DFT results

## ErIrGe2 (space group Immm, No. 71)
DFT (r2SCAN) results
atomic volume: 18.6 A^3/atom
expt.: volume = 18.43 Å³/atom (diffraction)

## Al3Se4 (space group P-43m, No. 215)
r2SCAN+rVV10 results
atomic volume: 24.0 A^3/atom